Simulation summary

* Cd2SeTe (space group P3m1, #156): PBEsol lattice parameter a 4.447 Å, c-axis length 7.280 Å, ρ_calc 5.745 g/cm3, mean nearest-neighbour distance 2.683 Å, separation of the closest pair of atoms 2.637 Å
* GeSi2 (space group P3m1, #156), Ga on the Ge site (site 3 of 4), 6.25% Ga doping: PBEsol lattice parameter a 3.894 Å, c-axis length 19.18 Å, average distance from the dopant site to its 4 nearest neighbors 2.419 Å, relative change in volume per atom 0.013 %
* ZnSe2O5 (space group Pbcn): PBEsol lattice parameter a 6.805 Å, unit-cell parameter b 10.44 Å, c-axis length 6.014 Å; vs lab value: a = 6.797, b = 10.412, c = 6.068 Å (X-ray diffraction, on the paper's own axes)
* Al2CS (space group R3m, #160), Ge on the Al site (3-fold site), 25% Ge doping: PBE lattice parameter a 3.430 Å, c-axis length 19.64 Å, average distance from the dopant site to its 3 nearest neighbors 2.061 Å, relative change in volume per atom 6.150 %
* LaCo2Ge2 (space group I4/mmm): PBE lattice parameter a 4.069 Å, c-axis length 10.45 Å; vs lab value: a = 4.11, c = 10.26 Å (powder X-ray diffraction)
* δ-rubidium lead iodide: PBEsol lattice parameter a 10.29 Å, unit-cell parameter b 4.730 Å, c-axis length 17.25 Å, ρ_calc 5.332 g/cm3, mean nearest-neighbour distance 3.275 Å, separation of the closest pair of atoms 3.080 Å; vs lab value: a = 10.259, b = 4.768, c = 17.358 Å (orthorhombic NH4CdCl3 type (delta), 300 K, Pnma setting, neutron powder diffraction, on the paper's own axes)
* 3R-molybdenum ditelluride: r2SCAN+rVV10 lattice parameter a 3.546 Å, c-axis length 21.34 Å, ρ_calc 7.528 g/cm3, mean nearest-neighbour distance 2.721 Å, mean layer spacing 7.112 Å; vs lab value: MoTe2 (P63/mmc): density = 7.7 g/cm³
* MgCd2Zn2S5 (space group R3m, #160): r2SCAN lattice parameter a 3.974 Å, c-axis length 49.23 Å
* Si3CGe2 (space group P3m1, #156): PBEsol lattice parameter a 3.641 Å, c-axis length 9.117 Å, ρ_calc 3.832 g/cm3, mean nearest-neighbour distance 2.152 Å, separation of the closest pair of atoms 1.904 Å
* In2AlPAs2 (space group P3m1, #156), Sn on the In site (next to 1 As and 3 P), on 1 of 8 sublattice sites: PBE lattice parameter a 4.235 Å, c-axis length 10.35 Å, average distance from the dopant site to its 4 nearest neighbors 2.635 Å, relative change in volume per atom 1.425 %
* NbMo3S8 (space group Pmm2, #25): PBE+D3(BJ) lattice parameter a 3.190 Å, unit-cell parameter b 11.90 Å, c-axis length 5.528 Å
* Pt2SSe2Te (space group Pm, #6): PBE+D3(BJ) lattice parameter a 4.939 Å, unit-cell parameter b 3.792 Å, c-axis length 6.562 Å, conventional unit-cell parameter β 90.76 deg
* L10 FePt (space group P4/mmm), Au substituting for Pt, under +1.6% of biaxial strain in the (001) plane, 25% Au: PBE lattice parameter a 2.767 Å, c-axis length 3.765 Å, average distance from the dopant site to its 12 nearest neighbors 2.733 Å, relative change in volume per atom 1.526 %
* ScInSi2O7 (space group C2), N substituting for O (site 3 of 4), 4.76% N: PBEsol lattice parameter a 6.588 Å, unit-cell parameter b 8.599 Å, c-axis length 4.738 Å, average distance from the dopant site to its 2 nearest neighbors 1.680 Å, relative change in volume per atom 0.613 %
* BaZn2 (space group Imma, #74): PBE lattice parameter a 4.529 Å, unit-cell parameter b 7.766 Å, c-axis length 9.807 Å
* CsCaH3 (space group R-3m), Na substituting for Ca, under -1% of biaxial strain in the (111) plane (on the ordered crystal's own axes), 1 in 7: LDA lattice parameter a 6.256 Å, c-axis length 7.769 Å, average distance from the dopant site to its 6 nearest neighbors 2.266 Å, relative change in volume per atom -0.140 %